{"compound": "SnSi₅C₆", "space_group": "P3m1", "method": "DFT (PBE)", "elastic stiffness c13 [GPa]": 53.46, "elastic stiffness c33 [GPa]": 485.9, "elastic stiffness c44 [GPa]": 128.1, "Poisson's ratio (Voigt–Reuss–Hill average)": 0.181, "Vickers hardness H_V from an empirical formula [GPa]": 23.44, "longitudinal wave velocity of the polycrystalline aggregate [km s⁻¹]": 9.964}
{"compound": "hexagonal Na₃Sb", "space_group": "P6₃/mmc", "system": "ε_biax = -1.5% in the (0001) plane", "method": "DFT (PBEsol)", "average electron effective mass [m0]": 0.07}
{"compound": "cadmium cobalt oxide (CdCoO₃)", "space_group": "Pm-3m", "method": "LAK", "remark": "doubtful: it includes the strain energy of another functional's geometry", "E_form [eV/atom]": -1.00}
{"compound": "rock-salt YAs", "space_group": "Fm-3m", "system": "at 4.5 GPa", "lab value": "YAs (Fm-3m) at ambient pressure: volume = 24.21 Å³/atom (diffraction)", "method": "DFT (PBE)", "volume per atom [Å³ per atom]": 23.4}